Computed values

When Li2ZrF6 (P-31m) is calculated with TM, the V/N is 11 Å3/atom. Experimentally, Li2ZrF6 (P-31m) has a volume of 11.12 Å³/atom (diffraction).
When MgBePb2P2As2 (P1) is calculated with r2SCAN meta-GGA, the V/N is 25 Å3/atom.
We ran r2SCAN+SOC on scandium zirconium silicide (ScZrSi<sub>4</sub>) (F-43m, cubic) and found that its V/N is 15 Å3/atom.
We ran MACE-MPA-0 (machine-learned potential) on Mg3Zn2O5 (R-3m) and found that its V/N is 10 Å3/atom.
We ran optB86b-vdW on titanium niobium aluminum carbide (TiNbAlC) (P-3m1, trigonal) and found that its V/N is 14 Å3/atom.
When Ti2ZrNi4Sb4 (I-42m) is calculated with DFT (PBEsol), the V/N is 19 Å3/atom.
When intermetallic TaNbMoNi (F-43m, cubic) is calculated with WC, the V/N is 15 Å3/atom.
When Y<sub>4</sub>CNS<sub>2</sub> (P2/m, monoclinic) is calculated with HISS, the V/N is 18 Å3/atom.